First-principles data

Within revPBE, cerium tritelluride (CeTe3) (No. 63) (remark: it relaxed far from the starting structure) is found to have a spin contribution to the Ce magnetic moment of 0.74 Bohr magnetons. Tl2CeP2S7 (No. 14) was studied in PBEsol, where its spin contribution to the Ce magnetic moment equals 0.91 Bohr magnetons. Within AM05, CeRu2Si2 (No. 139) is found to have a spin contribution to the Ce magnetic moment of 0.00 Bohr magnetons. Within MS2, CeRhAs (No. 62) is found to have a spin contribution to the Ce magnetic moment of 0.00 Bohr magnetons. CeCo3B2 (P6/mmm) was studied in r2SCAN+D3, where its spin contribution to the Ce magnetic moment equals 0.52 Bohr magnetons and its spin contribution to the Co magnetic moment equals 0.70 Bohr magnetons. Ce3Pd3Bi4 (No. 220) was studied in LAK, where its spin contribution to the Ce magnetic moment equals 0.00 Bohr magnetons. CeOs4P12 (Im-3) was studied in optB86b-vdW, where its spin contribution to the Ce magnetic moment equals 0.00 Bohr magnetons. Within AM05, CeNi2Al3 (No. 191) is found to have a spin contribution to the Ce magnetic moment of 0.00 Bohr magnetons. Within r2SCAN, NaCeP2Se6 (No. 14) is found to have a spin contribution to the Ce magnetic moment of 1.00 Bohr magnetons. Within rVV10, skutterudite CeRu4P12 is found to have a spin contribution to the Ce magnetic moment of 0.00 Bohr magnetons. Within HSEsol, CeSn3 (Pm-3m) is found to have a spin contribution to the Ce magnetic moment of 0.99 Bohr magnetons. CePt (No. 63) was studied in B3LYP, where its spin contribution to the Ce magnetic moment equals 1.03 Bohr magnetons. As measured, CeCu2Si2 (I4/mmm) has an ordered moment of 0.1 μB (ThCr2Si2 type, for Ce, incommensurate spin-density-wave order, neutron diffraction). Within r2SCANh, CeCu2Si2 (No. 139) is found to have a spin contribution to the Ce magnetic moment of 0.95 Bohr magnetons. Within LAK, cerous oxide (Ce2O3) (No. 164) is found to have a spin contribution to the Ce magnetic moment of 0.92 Bohr magnetons. Within r2SCAN, Ce6Si4S17 (No. 2) is found to have a spin contribution to the Ce magnetic moment of 1.00 Bohr magnetons. CeIr2 (Fd-3m) was studied in BEEF-vdW, where its spin contribution to the Ce magnetic moment equals 0.00 Bohr magnetons. Measurements on CeAl2 (Fd-3m) find an ordered moment of 0.53 μB (for Ce). Within SCAN, cerium dialuminide (CeAl2) (No. 227) is found to have a spin contribution to the Ce magnetic moment of 1.02 Bohr magnetons. Within rVV10, cerium tetraboride (CeB4) (No. 127) is found to have a spin contribution to the Ce magnetic moment of 0.00 Bohr magnetons. CsCeCdSe3 (Cmcm) was studied in vdW-DF-cx, where its spin contribution to the Ce magnetic moment equals 0.98 Bohr magnetons. When CeNiC2 (Amm2) is measured, the ordered moment is 0.25 μB (orthorhombic CeNiC2 type, for Ce, neutron diffraction). CeNiC2 (No. 38) was studied in PBEsol, where its spin contribution to the Ce magnetic moment equals 0.00 Bohr magnetons. Measurements on CeB6 (Pm-3m) find an ordered moment of 0.7 μB (CaB6 type, for Ce, 1.3 K). Within r2SCAN0, cerium hexaboride (CeB6) (No. 221) is found to have a spin contribution to the Ce magnetic moment of 1.00 Bohr magnetons. Ce15B8N25 (No. 167) was studied in LDA, where its spin contribution to the Ce magnetic moment equals 0.00 Bohr magnetons. Measurements on CeIn3 (Pm-3m) find an ordered moment of 0.5 μB (cubic AuCu3 type, for Ce, neutron diffraction). CeIn3 (Pm-3m) was studied in PBE+D3, where its spin contribution to the Ce magnetic moment equals 0.72 Bohr magnetons. Experiment gives CeRhIn5 (P4/mmm) an ordered moment of 0.59 μB (tetragonal HoCoGa5-type, single crystal, for Ce, neutron diffraction refinement). Within r2SCANh, CeRhIn5 (No. 123) is found to have a spin contribution to the Ce magnetic moment of 1.01 Bohr magnetons.